Computed values

1. A-site-ordered BaLaMn₂O₆, AFM, alternating (001) planes: GGA-PBE net moment 0.00 μB per atom [experimental value: BaLaMn2O6 (A-site ordered perovskite, tetragonal, P4/mmm): saturation moment per atom 0.6 μB (in 5 T field, magnetization)]
2. In₅GaAs₆ [P-4m2, #115]: SCAN volume 27.3 Å³ per atom
3. PtCo₇Si₄ [Pmm2, #25]: PET-OMat-S (machine-learned potential) energy of formation -0.38 eV per atom
4. Pd₆GeSi₂ [P-6, #174], [0001] axis strained by -2.25%, remaining dimensions unchanged: GGA-PBE mean distance to the nearest neighbour 2.487 Å, shortest distance from Pd to its first shell of neighbours 2.435 Å, longest distance from Pd to its first shell of neighbours 2.922 Å
5. LiPdIn₂ [Fm-3m, #225]: GGA-PBEsol density of states within about 0.2 eV of the Fermi level 0.258 states/eV per atom, mean Fermi velocity 10.58 10⁵ m/s, shear modulus (Hill average) 31.94 GPa, Young's modulus (Hill average) 84.84 GPa, elastic constant C11 99.08 GPa, elastic constant C12 73.93 GPa
6. TaWN₂ [Cm, #8], in the TaNbN₂ lattice: r²SCAN density of states within about 0.2 eV of the Fermi level 0.467 states/eV per atom
7. ordered ZrS₁.₅Te₀.₅ [Pmn2₁, #31], under biaxial strain of -2% in the (010) plane: rev-vdW-DF2 lattice constant a 3.523 Å, lattice constant b 13.22 Å, lattice constant c 6.154 Å, density 4.705 g/cm³, mean distance to the nearest neighbour 2.571 Å, shortest distance from Te to its first shell of neighbours 2.861 Å
8. SnSiGe2 [P3m1], +1.5% uniaxial strain along [1-100]: GGA-PBE mean transverse strain -0.309 %
9. CoAgAl2 [P4/mmm]: r²SCAN (remark: without LO-TO splitting) top optical phonon 363 cm⁻¹
10. NiAs-type AlAs: PBE+D3(BJ) energy of formation -0.26 eV per atom [experimental value: AlAs (zincblende, F-43m): formation enthalpy -116.3 kJ/mol (300 K)]
11. 3C-Ag: PET-OMat-S (machine-learned potential) volume 17.9 Å³ per atom [experimental value: volume 17.06 Å³/atom (diffraction)]
12. In4Al3P3As4 [R3m], -1% biaxial strain in the (0001) plane: GFN1-xTB (tight binding) volume 24.2 Å³ per atom
13. PbGa2H2 [P-3m1]: PET-OMat-S (machine-learned potential) shear modulus (Hill average) 9.93 GPa, Young's modulus (Hill average) 27.50 GPa, elastic constant C11 78.13 GPa, elastic constant C12 50.14 GPa, elastic constant C13 27.31 GPa, elastic constant C33 36.97 GPa
14. GeSi₂O₆ [C222, #21], +2% strain applied along the [100] axis: GGA-PBEsol calculated band gap 4.21 eV
15. Nb₃Ge [Pm-3n, #223], in the V₃Ge lattice: r²SCAN mean distance to the nearest neighbour 2.440 Å, mean distance from the Nb site to its 14 nearest neighbours 2.754 Å
16. CsKBrI [P4mm]: PET-OMAD-S (machine-learned potential) energy of formation -1.72 eV per atom
17. fluorite-type PtSn₂ [Fm-3m, #225]: PET-MAD-S 1.6 (machine-learned potential) volume 22.7 Å³ per atom [experimental value: volume 22.19 Å³/atom (diffraction)]
18. TiGe [F-43m, #216]: PW91 calculated band gap 0.27 eV
19. VSe2, sheet, +2% biaxial strain in its plane: rSCAN electron affinity 5.55 eV
20. BiAsS₃, two-dimensional crystal, in the BiSbS₃ lattice: GGA-PBE ionization potential 6.18 eV
21. Li₄InVO₆ [Cm, #8]: PET-OMat-S (machine-learned potential) (remark: without LO-TO splitting) top optical phonon 818 cm⁻¹
22. TiO₂ [Pnma, #62]: GGA-PBEsol shear modulus (Hill average) 24.71 GPa, Young's modulus (Hill average) 66.53 GPa, Poisson's ratio (Hill average) 0.346, longitudinal speed of sound in a polycrystal 6.265 km/s, transverse speed of sound in a polycrystal 3.037 km/s, elastic Debye temperature 399.1 K [experimental value: TiO2 (phase not stated): shear modulus 112 GPa, Poisson's ratio 0.268 (single crystal), longitudinal speed of sound 9.15 km/s (298 K); TiO2 (rutile, P42/mnm): Young's modulus 283 GPa (ceramic), transverse speed of sound 5400 m/s (average value); TiO2 (tetragonal): Debye temperature 758 K (4 K)]
23. β-Sn₃N₄: PET-OMAD-S (machine-learned potential) elastic constant C11 152.4 GPa, elastic constant C12 108.2 GPa, elastic constant C13 68.73 GPa, elastic constant C33 238.1 GPa, elastic constant C44 -7.91 GPa
24. Ta₄NbMo₃C₄ [Pm, #6]: MACE-MPA-0 (machine-learned potential) energy of formation -0.44 eV per atom